## In₂Ga₂AlN₅ [No. 119]
DFT (PBEsol) results
second-order elastic constant C13: 136.0 GPa
second-order elastic constant C33: 230.4 GPa
second-order elastic constant C44: 112.0 GPa
VRH Poisson's ratio: 0.292
Vickers hardness HV from an empirical formula: 12.15 GPa
longitudinal sound velocity vl (polycrystalline): 6.707 km/s

## PdCuAsO [P4/nmm]
DFT (PBEsol) results
density of states N(E) averaged over approximately EF ± 0.2 eV: 0.518 states/eV per atom

## Lu₄SnN₂S [No. 187]
DFT (PBEsol) results
formation energy from the elements: -1.62 eV atom⁻¹

## Si₇C [No. 121]
DFT (r2SCAN) results
second-order elastic constant C33: 202.0 GPa
second-order elastic constant C44: 102.6 GPa
VRH Poisson's ratio: 0.208
Vickers hardness HV from an empirical formula: 12.85 GPa
longitudinal sound velocity vl (polycrystalline): 9.553 km/s
speed of sound (shear waves, polycrystal): 5.803 km/s

## ScPdCu3Ni [R3m]
DFT (PBEsol) results
bulk modulus B0: 162 GPa

## TaRu₂Al [No. 119]
DFT (PBEsol) results
resistivity–mean free path product in the basal plane: 13.16 10⁻¹⁶ Ω m²
ρ × λ parallel to the c axis: 11.29 10⁻¹⁶ Ω m²

## ReNiPdSe₆ [No. 149], constrained to the MnNiPdSe₆ lattice
rVV10 results
density of states N(E) averaged over approximately EF ± 0.2 eV: 0.838 states/eV per atom

## SrAuCuSi₂ [No. 119], +0.8% strain applied along the [001] axis
DFT (r2SCAN) results
V/N: 18.6 Å^3/atom

## Ba2CaB2Se5S [P1]
SevenNet-l3i5+D3(BJ) (machine-learned potential) results
speed of sound (shear waves, polycrystal): 1.722 km/s
elastic-constant Debye temperature TD: 193.0 K

## SrMgPdGe₂ [No. 119]
DFT (PBEsol) results
lowest q = 0 optical phonon frequency ν_opt (minus sign if imaginary): 87.52 cm^-1

## HfTi₂S₆ [No. 162], -1.5% biaxial (0001) strain at constant perpendicular cell length
vdW-DF-cx results
calculated band gap: 0.00 eV

## wurtzite CdSe [P63mc]
r2SCAN+D4 results
V/N: 28.7 Å^3/atom
lab value: volume 28.05 Å³/atom (diffraction)